compound  space group  system  theory  remark  computed band gap [eV]  expt.
tetragonal CdMgSb4Sn2  I-4  at the lattice parameters of MgZnSn2Sb4  AM05  -  0.17  -
In2B2Sb3As  P3m1  -  r2SCAN+rVV10  -  0.00  -
NaBSe2  I-42d  -  M08-HX  -  5.39  -
SrMg5P4  P-3m1  +0.75% shear strain between [11-20] and [0001]  HSE  -  1.88  -
PdCuPSeS  Cmc21  -  r²SCAN  -  0.00  -
β1-Ni3Si  -  strained +3.6% in shear between [110] and [001]  OFR2  -  0.00  unstrained Ni3Si (Pm-3m): band gap 0 eV (metallic, no gap)
YCo2Mg3  P6/mmm  -  HSE  -  0.00  -
tetragonal LuRh2ScTe2  P-4m2  -  SCAN0  -  1.29  -
orthorhombic S2Si  C2221  -  v2-sregTM  -  2.86  -
orthorhombic MoNb5  Cmmm  -  GGA-PBEsol  -  0.00  -
tetragonal Cr5Ir  P4/mmm  -  OFR2  doubtful  0.00  -
rhombohedral GaInN2  R3m  strained +2.4% in shear between [11-20] and [1-100]  HSE06@PBE  -  1.09  In0.5Ga0.5N (alloy, wurtzite, P63mc): band gap 1.75 eV (film, 295 K, optical absorption)
tetragonal AlAs2GaN4  I-4  at the lattice parameters of AlIn2GaN4  HSE  -  0.00  -
tetragonal Fe4InTi3  P4/mmm  -  HSE  -  0.00  -
V4Fe2NiPtSn4  I-4  on the lattice of Nb4Fe2NiPtSn4  LDA  -  0.31  -
10H-CSi  P3m1  -  B3LYP  -  3.66  CSi (4H, P63mc): band gap 3.26 eV (below 5 K)
hexagonal AsBi2Hf6  P-62m  -  MS-B86bl  -  0.00  -
cubic Br6CsV  F-43m  at the lattice parameters of CsVCl6  HSE  -  1.18  -
trigonal S8Se2Sn4V  P3m1  -  HSE  doubtful  0.66  -
orthorhombic AuGaSr  Pnma  -  GGA-PBEsol  -  0.00  -
monoclinic Mg2PbSe4Sn  P2/m  at the lattice parameters of Mg2PbSnS4  HSE  -  0.41  -
triclinic C7H5NO5  P-1  (001)-plane biaxial strain: +1.5%, cell clamped out of plane  N12  -  2.57  -
rhombohedral CsNa2Sb  R-3m  -  HSEsol  -  0.88  -
Rb2PdSSe  Cm  -  GGA-PBEsol  -  0.93  -